| Crystal | Symmetry | Case | Functional | Computed smallest direct gap [eV] | observed |
|---|---|---|---|---|---|
| gallium aluminum nitride GaAlN2 | Cm, monoclinic | +2% biaxial strain parallel to (010) | PBE | 2.453 | - |
| BeBrCl | Pbam, orthorhombic | -3% [001] uniaxial strain, lateral dimensions fixed | r²SCAN+rVV10 | 6.305 | - |
| lithium potassium bromide LiKBr2 | P4/mmm, tetragonal | - | AM05 | 3.488 | - |
| high quartz (SiO2) | - | +1% biaxial strain parallel to (11-20) | HSE06 | 7.679 | unstrained SiO2 (P42/mnm): optical gap 8.75 eV (single crystal, 290 K, optical absorption threshold) |